First-principles data

According to r2SCAN meta-GGA, Re2C (space group #194) has a net spin moment of 0.0 μB/atom.

According to HSE06 hybrid DFT, Sr2ZnTeO6 (space group #12) has a calculated direct gap Eg^dir of 3.51 eV and a bandgap calculated with spin–orbit coupling (SOC) of 3.52 eV. In experiments on it, the band gap is 4.14 eV (powder, 298 K, diffuse reflectance).

According to HSE06 hybrid DFT, Ag2ZnSiS4 (space group Pc) has a calculated direct gap Eg^dir of 3.07 eV and a bandgap calculated with spin–orbit coupling (SOC) of 2.95 eV. Measurements on it find a band gap of 3.28 eV (monoclinic, direct).

At the r2SCAN meta-GGA level, Mg4TeSe2S (space group #121) shows an atomic volume of 27 Å³/atom.